Simulation summary

When distorted inverse spinel lithium copper vanadate is calculated with PBEsol, the magnetization M is 0.14 Bohr magnetons per atom. In the lab, LiCuVO4 (Imma) shows a saturation moment per atom of 0.1643 μB (single crystal, in a saturating field, along c, 1.3 K, pulsed-field magnetisation).
When trigonal Hg₂Fe₂Nb₂O₉ (P3̄c1) is calculated with r²SCAN, the magnetization M is 0.00 Bohr magnetons per atom.
We ran r²SCAN on monoclinic MnSnTa₂O₈ (C2/m) and found that its magnetization M is 0.42 Bohr magnetons per atom.
When orthorhombic FePtPdNi (Pmmm) (-3.6% (001) biaxial strain) is calculated with PBE, the magnetization M is 1.15 Bohr magnetons per atom.